According to PET-MAD-S 1.6 (machine-learned potential), rubidium auride (Pm$\bar{3}$m) has a volume of 33.7 Å³ per atom. Experiment gives RbAu (Pm-3m) a volume of 34.41 Å³/atom (293 K, diffraction).

At the PET-OMat-S (machine-learned potential) level, Zr2Ti3MoN6 (Cm) shows a volume of 10.6 Å³ per atom.

According to DFT (PBEsol), MnFeSb (P$\bar{6}$2m) has a volume of 15.0 Å³ per atom.

At the DFT (PBE) level, magnesium arsenide (C2/m) shows a volume of 21.6 Å³ per atom. Experiment gives Mg3As2 (Pn-3m) a volume of 22.70 Å³/atom (diffraction).

According to DFT (PBE), M'-YTaO4 (P2/c) has a volume of 12.6 Å³ per atom. Experimentally, it has a volume of 12.22 Å³/atom (diffraction).

According to DFT (r2SCAN), HfZr$_{3}$Se$_{4}$S$_{4}$ (C2) has a volume of 25.3 Å³ per atom.

At the r2SCAN+D3(BJ) level, WMoSe4 (C2/m) shows a volume of 20.5 Å³ per atom.

At the DFT-LDA level, Ga$_{2}$AlN$_{3}$ (Immm) shows a volume of 8.9 Å³ per atom.